First-principles data

1. InGaSTe2 [Cc], -0.5% biaxial strain in the (001) plane: TPSSh calculated smallest direct gap 2.003 eV
2. CsAgPbF<sub>6</sub> [P312]: CAM-B3LYP calculated smallest direct gap 6.219 eV
3. PNSe [P3<sub>2</sub>]: AM05 calculated smallest direct gap 1.849 eV
4. α-cristobalite SiO2 [P41212], +2% biaxial strain in the (110) plane: r2SCAN calculated smallest direct gap 6.260 eV; vs measured: unstrained SiO2 (P42/mnm): optical gap 8.75 eV (single crystal, 290 K, optical absorption threshold)